DFT results

Sb (Pm-3m) by rev-vdW-DF2 → volume 31.1 Å³/atom [measured: volume 31.55 Å³/atom (diffraction)]
TiMoCo6 (P4/mmm), P4/mmm order with 33% unlike pairs by SevenNet-0 (machine-learned potential) → volume 11.6 Å³/atom
Ni5Fe4 (I4/m), at 10 GPa by DFT (PBEsol) → volume 10.4 Å³/atom
SnZrTiS6 (R-3), R-3 order with 100% unlike pairs by r2SCAN+rVV10 → volume 21.9 Å³/atom
Fe6CSi2 (P-62m), no spin by DFT (PBEsol) → volume 9.7 Å³/atom
PbIn4Ge3Te4 (Pm) by rVV10 → volume 34.5 Å³/atom
ZrPt3TeSe7 (P3m1), at 1 GPa by rev-vdW-DF2 → volume 22.0 Å³/atom
Cu3Ir (C2/m) by PET-MAD-S 1.6 (machine-learned potential) → volume 12.3 Å³/atom
SnMnTl4F12 (R-3m), -1% biaxial strain in the (0001) plane by MACE-MPA-0 (machine-learned potential) → volume 19.7 Å³/atom
ZnCd3S4 (I-42m) by PET-OMat-S (machine-learned potential) → volume 24.5 Å³/atom
GaAgOS (P2_1/c) by DFT (PBEsol) → volume 17.8 Å³/atom
NbCoNi2Al4 (P4/mmm) by MS-B86bl → volume 13.2 Å³/atom
C54 TiGe2 (Fddd) by DFT (PBEsol) → volume 15.5 Å³/atom [measured: volume 15.97 Å³/atom (diffraction)]
ZnCo3Y4 (Pmm2), +0.5% biaxial strain in the (010) plane by DFT (PBEsol) → volume 20.3 Å³/atom
MgTiGe2O7 (C2) by rigid-ion Morse (force field) → volume 11.8 Å³/atom
Pt2Mo3W3 (P-4m2), +1.2% biaxial strain in the (001) plane by DFT (PBEsol) → volume 15.4 Å³/atom
Al3Ga2AsSb4 (Cm), -2% uniaxial strain along [010] by DFT (r2SCAN) → volume 27.6 Å³/atom
HgS (I-4m2) by hybrid DFT (HSE06) → volume 26.1 Å³/atom [measured: HgS (F-43m): volume 25.05 Å³/atom (diffraction)]
Li3KS2 (R-3m) by MACE-MPA-0 (machine-learned potential) → volume 18.9 Å³/atom
C10H12O8 (P-1), at 1 GPa by PET-OMAD-S+D3(BJ) (machine-learned potential) → volume 8.8 Å³/atom [measured: C10H12O8 (P-1) at ambient pressure: volume 9.75 Å³/atom (110 K, diffraction)]
Ag7Pt3 (C2/m), +1.5% biaxial strain in the (001) plane by EAM (force field) → volume 16.0 Å³/atom
CoCs2SeSF (Cm) by PET-OMat-S+D3(BJ) (machine-learned potential) → volume 23.0 Å³/atom
half-Heusler NiTiGe (F-43m), +0.8% uniaxial strain along [111] by DFT (PBEsol) → volume 14.6 Å³/atom
CdSrSSe (R3m) by SCAN+rVV10 → volume 24.8 Å³/atom
Sn2TiMnLa (I-4m2) by DFT (PBEsol) (remark: doubtful) → volume 22.7 Å³/atom
LiH3N3C3Se3Cl (R3m) by PBEsol0 → volume 17.8 Å³/atom
TaFeLaBaO6 (I-4) by DFT (PBEsol) → volume 12.9 Å³/atom
Ti2WCr3C6 (C2/m), -4.5% uniaxial strain along [010] by DFT (PBEsol) → volume 8.9 Å³/atom
PtAlIn (P4/nmm) by hybrid DFT (HSE06) → volume 19.4 Å³/atom
Cu2SiSe3 (Cc) by DFT (LDA) → volume 20.4 Å³/atom
AlPd8 (I4/mmm), at 1.5 GPa by GFN1-xTB (tight binding) → volume 15.3 Å³/atom
RhCa2 (Fm-3m) by hybrid DFT (HSE06) → volume 27.7 Å³/atom